First-principles data

Calculations on RuO2 (P42/mnm) (-1.5% biaxial strain in the (001) plane) with r2SCAN meta-GGA yield a volume of 10.2 Å³/atom. Measurements on unstrained RuO2 (P42/mnm) find a volume of 10.45 Å³/atom (diffraction). Calculations on La4O4SeS (C2/m, monoclinic) with DFT (PBEsol) yield a volume of 19.7 Å³/atom. Calculations on Si2GeSn (P-4m2, tetragonal) ((001)-plane biaxial strain: -2%) with GFN1-xTB (tight binding) yield a volume of 24.5 Å³/atom. Calculations on YNi2P2 (I4/mmm, tetragonal) with AM05 yield a volume of 13.6 Å³/atom. With r2SCAN meta-GGA, we obtain for zinc blende indium(III) antimonide a volume of 35.2 Å³/atom. When it is measured, the volume is 34.12 Å³/atom (diffraction). With PBE+D3(BJ), we obtain for antifluorite K2Se (Fm-3m) a volume of 37.1 Å³/atom. In the lab, K2Se (Fm-3m) shows a volume of 37.69 Å³/atom (diffraction). With DFT (PBE), we obtain for antiperovskite ZnCNi3 a volume of 10.7 Å³/atom. Calculations on C15 CaPt2 (Fd-3m, cubic) with r2SCAN meta-GGA yield a volume of 18.7 Å³/atom. Calculations on wurtzite zinc sulphide ((0001)-plane biaxial strain: +2.25%) with r2SCAN meta-GGA yield a volume of 20.2 Å³/atom. Experimentally, unstrained ZnS (P63mc) has a volume of 19.81 Å³/atom (diffraction). With PET-OMat-S (machine-learned potential), we obtain for Sc2InYN4 (Cmmm, orthorhombic) a volume of 12.7 Å³/atom. With AM05, we obtain for RuNbN2 (P-6m2) a volume of 10.3 Å³/atom. With DFT (PBEsol), we obtain for A7 antimony a volume of 29.8 Å³/atom. Experiment gives Sb (R-3m) a volume of 29.99 Å³/atom (78 K, diffraction). With DFT (PBEsol), we obtain for 211 MAX phase Ti2AlC (under 10 GPa) a volume of 12.8 Å³/atom. Calculations on anatase-type stannic oxide with DFT (PBEsol) yield a volume of 13.8 Å³/atom. In experiments on SnO2 (P42/mnm), the volume is 11.92 Å³/atom (diffraction). With DFT (PBE), we obtain for TaIrCo2 (P4/mmm, tetragonal) a volume of 13.2 Å³/atom. Calculations on beta′-MgAg with r2SCAN meta-GGA yield a volume of 18.0 Å³/atom. Measurements on it find a volume of 17.64 Å³/atom (diffraction). With EAM (force field), we obtain for AgAl (Pmmn, orthorhombic) (remark: doubtful: it relaxed to a cell whose proportions differ from the given one's by over 8%) a volume of 16.7 Å³/atom. As measured, AgAl (R-3m) has a volume of 17.18 Å³/atom (diffraction). Calculations on Pt3Au (Pm-3m, cubic) with DFT (PBEsol) yield a volume of 15.5 Å³/atom. With MS2, we obtain for 3C-silicon carbide (under uniaxial strain of -2.4% in the [110] direction) a volume of 10.1 Å³/atom. In the lab, unstrained SiC (F-43m) shows a volume of 10.35 Å³/atom (diffraction). With DFT (PBE), we obtain for zinc-blende GaSb (F-43m) a volume of 30.0 Å³/atom. Calculations on CaZn2P2 (P-3m1, trigonal) with RPBE+D3 yield a volume of 19.3 Å³/atom. In experiments on it, the volume is 19.31 Å³/atom (diffraction). Calculations on frankdicksonite (barium fluoride) (under uniaxial strain of -1.5% in the [110] direction) with DFT (PBEsol) yield a volume of 19.4 Å³/atom. As measured, unstrained BaF2 (Fm-3m) has a volume of 19.86 Å³/atom (diffraction). Calculations on Zn2STe (P-4m2, tetragonal) with Stillinger-Weber (force field) yield a volume of 24.2 Å³/atom. With DFT-LDA, we obtain for γ-titanium aluminide (under 15 GPa) a volume of 13.8 Å³/atom.